DFT results

| Formula | Symmetry | Method | Remark | Formation energy [eV/atom] | observed |
|---|---|---|---|---|---|
| Al3NPAs | P3m1 | LDA | doubtful: it includes the strain energy of another functional's geometry | -0.57 | - |
| rhombohedral Mo4Se3 | R-3m | LDA | - | 0.09 | - |
| hexagonal dicalcium silicide (Ca2Si) | P6_3/mmc | r2SCAN | doubtful: it includes the strain energy of another functional's geometry | -0.48 | Ca2Si (Pnma): formation enthalpy -168 kJ/mol (powder, 298 K, Knudsen effusion mass spectrometry and microbalance) |
| hexagonal BiInO2 | P6_3/mmc | SevenNet-l3i5 (machine-learned potential) | - | -0.87 | - |
| rhombohedral GaInNAs | R3m | MS2 | doubtful: it includes the strain energy of another functional's geometry | 0.21 | - |
| trigonal Al2GaInP4 | P3m1 | PBEsol | - | -0.41 | - |
| orthorhombic lead(II) sulfide (PbS) | Cmcm | rev-vdW-DF2 | - | -0.63 | PbS (Fm-3m): formation enthalpy -100 kJ/mol, or -0.518 eV/atom (298 K) |
| monoclinic ordered In0.2Al0.8Sb | Cm | r2SCAN | - | -0.25 | - |
| tetragonal Ti2Hf4SiGeO16 | P-4m2 | rSCAN | doubtful: it includes the strain energy of another functional's geometry | -3.28 | - |
| orthorhombic CuThRbS3 | Cmcm | r²SCAN+D4+SOC | doubtful: it includes the strain energy of another functional's geometry | -1.74 | - |
| monoclinic Ga2InBN4 | Cm | WC | doubtful: it includes the strain energy of another functional's geometry | -0.26 | - |
| tetragonal Sn2Cs2Cl3Br3 | P-4m2 | LAK | doubtful: it includes the strain energy of another functional's geometry | -1.57 | - |